DFT results

We ran DFT-PBEsol on LaAu3GeAl (space group P2/m) (remark: doubtful: it includes the strain energy of another functional's geometry) and found that its E_form is -0.6 eV atom⁻¹.

We ran DFT-PBE on cubic double perovskite barium iron molybdenum oxide (uniaxial [111] strain of +1.5%) and found that its mean density of states in a window of roughly ±0.2 eV centred on EF is 0.189 states/eV per atom, its spin polarization ratio near the Fermi energy is -100 % and its maximum atom-resolved spin moment is 4.231 Bohr magnetons. When unstrained Ba2FeMoO6 (Fm-3m) is measured, the ordered moment is 4.1 μB (for Fe, 10 K, neutron powder diffraction).

We ran DFT (LDA) on Sr3Mo2O9 (space group R-3c) and found that its hole eff. mass (directional harmonic avg.) is 2.686 m_0.

When L12 Ni₃Ge (at the lattice parameters of Ni₃Si) is calculated with DFT-PBE, the mean Fermi velocity ⟨vF⟩ is 1.646 10⁵ m/s, the maximum atom-resolved spin moment is 0.000 Bohr magnetons, the free-carrier plasma energy averaged over all directions is 1.823 eV and the bulk resistivity × MFP, directional mean is 24.85 10⁻¹⁶ Ω m².